Simulation summary

Crystal, Space group, Case, Method, Result, lab value
cesium iridium germanide (CsIrGe), No. 194, (0001) surface plane, r²SCAN, E_vac − E_F 1.00 eV, -
K12VO3(O2)(PO4)3, No. 1, ISPIN = 1, r²SCAN, computed band gap 3.59 eV, -
ThNI, No. 166, -, r²SCAN+rVV10, magnetization M 0.00 μB/atom, -
scandium cobalt phosphide (ScCo6P4), No. 187, -, r²SCAN, density ρ 6.99 g/cm^3; cohesive energy 4.89 eV per atom; electronic density of states at the Fermi level N(E_F) 0.07 per eV per atom, -
Li2BaIr3, P6/mmm, -, PBE, heat of formation -0.13 eV per atom, -
Rb2GeS3, No. 12, -, r²SCAN+rVV10, computed band gap 2.63 eV, -
BaYb4Si5, Cmcm, no spin, r²SCAN+rVV10, density ρ 6.50 g/cm^3; cohesive energy 4.22 eV per atom; electronic density of states at the Fermi level N(E_F) 0.904 per eV per atom, -
Ni(111)-supported Ni3Pd with an applied strain of +2% at 50 °C, -, -, VASP (RPBE), E_exch with layer 2 (minimum) 0.56 eV; adsorption energy (ΔE_ads) for CO -1.38 eV; atop CO C-O stretch 2037 cm-1; coverage of CO 0.50 ML, -
thallium aluminum chromium oxide (TlAlCr2O8), No. 12, -, "r²SCAN, of the electrons alone, at long wavelengths", refractive index n 1.925; double refraction 0.117, -
"HfO2: polar orthorhombic HfO2 with 3 O removed, in charge state +2, structure fbdd38", -, -, our DFT code (PBEsol), energy relative to the initial configuration -0.36 eV, -
intermetallic Fe2CoNi, No. 123, -, PBE, maximum atomic magnetic moment μ_max 2.79 Bohr magnetons; μ_0M 2.01 T; magnitude of the spin polarisation of the Fermi-level density of states 77 %; min(E_non-FM) − E_FM 22 meV per magnetic atom, -
Cs6Zn2O5, Cm, -, r²SCAN, density ρ 5.00 g/cm^3; energy relative to competing phases 12 meV per atom; cohesive energy 3.00 eV per atom, -
GaSb (strain: +1.25%), -, -, "HSE with spin-orbit coupling, exact exchange interpolated by composition", energy offset of the lowest satellite valley (X or L) 0.242 eV, -
ScSbO4, No. 109, -, HSE06, computed band gap 3.04 eV, -
actinium cobalt oxide (AcCoO3), No. 221, -, r²SCAN+U, magnetization M 0.40 μB/atom, -
alpha-AgGaO2, R-3m, -, HSE06, computed min. direct gap 3.47 eV, AgGaO2 (Pna21): band gap = 2.2 eV (powder)